Computed values

Formula, Space group, Case, lab value, Method, Remark, Result
AlB2, "P6/mmm, #191", +1% uniaxial strain along [11-20], -, PBEsol, -, cell volume per atom 8.5 Å3/atom
ordered MoS0.5Se1.5, "Pmn21, #31", -, -, r2SCAN+D3(BJ), -, energy relative to the ordered P21/m structure 0.284 meV/atom
In2Sb7, P-31m, -, -, MACE-MPA-0 (machine-learned potential), -, E_form 0.18 eV/atom
C18H4I4N4S4, "P-1, #2", -, -, r2SCAN+rVV10, doubtful, conduction-band effective mass 1.68 m_0
H4MnO2Cl2, C2/m, "+3% uniaxial strain along [001], other dimensions held", -, PBEsol, not the ground state; doubtful, harmonic average of the effective mass of holes over crystal directions 1.888 m_0
cubic inverse perovskite Sr3SiO, -, -, "Sr3SiO (Pnma): optical gap = 0.84 eV (from a Tauc plot for a direct gap, at room temperature, by diffuse reflectance, on a pressed powder)", B3PW91, -, "computed direct gap Eg,dir 0.738 eV"
Au4AgSb, Cmmm, -, -, LDA (VWN), -, density of states within about 0.2 eV of the Fermi energy 0.312 states/eV per atom
V2RhCo, "P4/mmm, #123", -, -, HSE06, -, E_form -0.10 eV/atom